1. SrNbNO2 (space group Ima2): PBEsol calculated widest DOS gap near the Fermi level EF 1.358 eV, calculated HOMO-LUMO gap 1.358 eV [experiment: SrNbNO2 (alloy, I4/mcm): band gap = 1.9 eV (optical absorption edge)]
2. Sr5N2S2 (space group C2/m), (010) surface, 4.9 Å film: HSE06 ionisation energy 3.54 eV
3. La3Al4Ge2 (space group C2/m), (0 1 0)-oriented surface, d_slab = 8.6 Å: PET-OMat-S (machine-learned potential) E_surf 1.02 J m⁻²
4. NiCu4Al2 (space group R3m): HSE06 D(E) averaged from about 0.4 eV below to about 0.4 eV above EF 0.269 states/eV per atom